Compound  Space group  expt.  Functional  Computed E$_g$ [eV]
MnK5H8  Cmmm  -  HSE06  2.54
rhombohedral NiS  -  NiS (hexagonal NiAs-type, low-temperature phase, P63/mmc): band gap = 0.15 eV (single crystal, optical reflectivity)  HSE06  0.00
orthorhombic CaSb$_2$  Cmcm  CaSb2 (P21/m): band gap = 0 eV (a metal, no gap)  r2SCAN+rVV10  0.00
monoclinic SrCo$_3$(P$_2$O$_7$)$_2$  P2$_1$/c  -  HSE06  4.80
triclinic Sc$_2$Te$_3$  P$\bar{1}$  -  HSE06  0.76
CoAuSe4  P2/m  -  HSE06  0.25
orthorhombic Sr$_5$Sn$_2$P$_6$  Pbam  -  HSE06  1.02
Cd2ZrSnO6  R3  -  HSE06  3.70